First-principles data

Calculations on Pb₃AgAu (C2) (under uniaxial strain of -4.5% in the [001] direction, other dimensions fixed) with DFT (r2SCAN) yield a calculated band gap of 0.00 eV. With GW (G0W0@PBE), we obtain for sodium metaniobate (Amm2) a calculated band gap of 3.43 eV. In the lab, NaNbO3 (Pbcm) shows a band gap of 3.48 eV. Calculations on wurtzite cadmium(II) telluride (P6₃mc) (+2% biaxial strain in (112̄0), no Poisson relaxation) with DFT-PBE yield a calculated band gap of 0.66 eV. Experimentally, CdTe (P63mc) has a band gap of 1.47 eV (film, UV-Vis absorption). Calculations on SbGaNP (Pm) (under uniaxial strain of +0.75% in the [001] direction) with PBE+D3(BJ) yield a calculated band gap of 0.00 eV. Calculations on YNa₅Se₂S₂ (P2₁) with DFT-PBE yield a calculated band gap of 2.59 eV. With PW91, we obtain for a sheet of MnGa2S4 (+2.25% biaxial strain in its plane) a calculated band gap of 0.00 eV. With DFT-PBEsol, we obtain for SnHfSrBaO₆ (F4̄3m) (under uniaxial strain of +0.75% in the [110] direction) a calculated band gap of 3.99 eV. Calculations on MgZnO2 (Pmc21) (+1.5% shear strain between [001] and [100]) with HSE06@PBE yield a calculated band gap of 3.86 eV. In the lab, Mg0.5Zn0.5O (alloy) shows a band gap of 4.5 eV (film). With GW (G0W0@PBE), we obtain for Mg₃SeTe₂ (P6̄m2) a calculated band gap of 1.30 eV. Calculations on VSeTe (P3m1) with PBE+D3(BJ) yield a calculated band gap of 0.00 eV. Calculations on Sn₂TiSiO₈ (C2/m) with DFT-PBE yield a calculated band gap of 1.65 eV. Calculations on a sheet of SnSb2Te4 with HSE03 yield a calculated band gap of 0.68 eV.